Calculated properties

formula	space group	case	theory	remark	result	measured
beta-quartz SiO₂	-	ε_biax = +3% in the (0001) plane, all other strains zero	PBE0@PBE	-	theoretical bandgap 7.90 eV	unstrained SiO2 (quartz, P3121): band gap = 9.0 eV (approximate)
TiGeSi₂O₈	P3m1	at p = 15 GPa	DFT-r2SCAN	-	cell parameter a 5.208 Å; cell length c 9.029 Å; theoretical density 2.386 g/cc; mean nearest-neighbor separation 1.612 Å; shortest Si–neighbor distance in the first coordination shell 1.566 Å; longest Si–neighbour distance in the first coordination sphere 1.579 Å	-
cubic perovskite LaCrO₃	-	same cell size and shape as LaVO₃	AM05	-	maximum local spin moment 2.621 μB	unstrained LaCrO3 (orthorhombic perovskite, Pnma): ordered moment = 2.5 μB (for Cr, neutron diffraction)
WMoO₆	P2₁	-	r2SCAN+rVV10	doubtful: it includes the strain energy of another functional's geometry	heat of formation -2.23 eV/atom	-
CuInSn	Amm2	-	DFT-PBEsol	-	volume 20.2 A^3/atom	-
R-Nb₂O₅	-	uniaxial strain ε = +2% along [100]	PET-OMat-S (machine-learned potential)	-	E(ε) − E(0) 2.929 meV per atom; uniaxial stress σ (positive in tension) 3.235 GPa	-
Sc₂Ge₂Te₅	P3̄m1	-	DFT (LDA)	-	volume 27.1 A^3/atom	-
Nb₂WMo₂	I4/mmm	uniaxial [100] strain of -4.5%, laterally clamped	DFT-PBEsol	-	electronic DOS in a window of about ±0.2 eV centered on the Fermi energy 0.512 states/eV per atom	-
Hf₃CN₂	Immm	same cell size and shape as Ti₃CN₂	SCAN	-	electronic DOS in a window of about ±0.2 eV centered on the Fermi energy 0.204 states/eV per atom	-
MoReS2Se2	P-6m2	-	r2SCAN+D3(BJ)	-	electronic DOS in a window of about ±0.2 eV centered on the Fermi energy 0.407 states/eV per atom	-
RuCo₃Si₄	R3	-	DFT (LDA)	doubtful: it includes the strain energy of another functional's geometry	heat of formation -0.71 eV/atom	-
FeV₃O₇	R3̄	-	PBE+U	-	heat of formation -2.22 eV/atom	-
Y2GaAl3N6	P3m1	-	DFT (LDA)	-	frequency of the lowest Γ-point optical mode (negative values denote imaginary frequencies) 75.52 cm^-1	-
Cr₃AlN	Pm3̄m	same cell size and shape as Cr₃GaN	DFT-r2SCAN	-	magnetization M 1.13 Bohr magnetons per atom	-
alpha-quartz GeO2	P3221	-	DFT-PBEsol	-	GH 24.16 GPa; Young's modulus (Voigt–Reuss–Hill average) 59.64 GPa; C11 55.52 GPa; C12 21.83 GPa; C13 23.04 GPa	C11 = 68.1 GPa (single crystal, Brillouin scattering), C12 = 22 GPa (single crystal, Brillouin scattering), C13 = 32 GPa (single crystal, Brillouin scattering); GeO2 (amorphous): Young's modulus = 43 GPa; GeO2 (amorphous, vitreous): shear modulus = 18.9 GPa (77 K)
SnSe	-	nanosheet	HSE03	-	CBM depth below vacuum 3.28 eV	-
gray tin (Sn)	-	-	MACE-MPA-0 (machine-learned potential)	-	volume 35.8 A^3/atom	volume = 34.19 Å³/atom (diffraction)
alumotantite (AlTaO₄)	-	(001)-plane biaxial strain: -1%	DFT-PBEsol	-	theoretical smallest direct gap 3.357 eV	-
TaVSe₅	I4mm	-	RPBE	-	electronic DOS in a window of about ±0.2 eV centered on the Fermi energy 0.616 states/eV per atom; degree of spin polarisation around EF 14.31 %; maximum local spin moment 0.474 μB	-
Hf₂TiNbN₄	Pmmm	(100)-plane biaxial strain: +1%	DFT-PBEsol	-	cell parameter a 3.084 Å; b 4.449 Å; cell length c 6.313 Å; theoretical density 10.62 g/cc; mean nearest-neighbor separation 2.188 Å; shortest N–neighbor distance in the first coordination shell 2.155 Å	-
SiGe	I4̄m2	-	HSE06@PBE	-	theoretical bandgap 1.01 eV	Si0.5Ge0.5 (alloy, amorphous): optical gap = 1.43 eV (film, hydrogenated a-Si,Ge:H, about 50 at.% Ge, magnetron sputtered, Tauc plot)
Ge₃C	P4̄m2	uniaxial strain ε = -1% along [100]	GFN1-xTB (tight binding)	-	theoretical bandgap 0.00 eV	-
InAl₂N₂As	Imm2	-	PET-OMat-S (machine-learned potential)	-	heat of formation -0.65 eV/atom	-
willemite-II Si3N4	I-43d	+3% biaxial strain in the (001) plane, other dimensions held	DFT-PBEsol	doubtful	direction-averaged hole mass mh (harmonic mean) 1.350 m₀	-
KLaHf₂Se₆	P4/mmm	-	MACE-MPA-0 (machine-learned potential)	-	C44 15.16 GPa; Hill-averaged Poisson ratio 0.321; polycrystalline longitudinal elastic wave velocity vl 3.874 km s⁻¹; S-wave velocity of the polycrystalline material 1.990 km s⁻¹; ΘD (elastic) 218.5 K	-
SnSiGe₂	R3m	(0001)-plane biaxial strain: +2%	DFT-PBE	-	electronic DOS in a window of about ±0.2 eV centered on the Fermi energy 0.062 states/eV per atom; E(ε) − E(0) 7.655 meV per atom; mean in-plane stress (negative in compression) 2.411 GPa	-
CsTlTiF₆	P3m1	uniaxial [112̄0] strain of -3%, laterally clamped	DFT-PBE	-	theoretical smallest direct gap 4.076 eV	-
Hf₂Ti₃NbN₆	C2/m	(001)-plane biaxial strain: -1%	DFT-r2SCAN	-	longest Hf–neighbour distance in the first coordination sphere 2.254 Å; (001) out-of-plane strain 0.576 %	-
PtSSe	C2/m	uniaxial strain ε = -0.5% along [001]	PBE+D3(BJ)	-	longest S–neighbour distance in the first coordination sphere 2.410 Å; strain averaged over the two transverse directions 0.220 %	-
GaI3O9	P63	-	DFT-r2SCAN	without LO-TO splitting	ω_max(Γ) 833 cm^-1	-
Al	-	-	DFT-PBEsol	-	volume 16.2 A^3/atom	volume = 16.60 Å³/atom (diffraction)
W₂MoS₃Se₃	Cm	(001)-plane biaxial strain: +0.75%	optB88-vdW	doubtful: the k-points may have missed a band edge, or a crossing of bands	theoretical bandgap 0.91 eV	-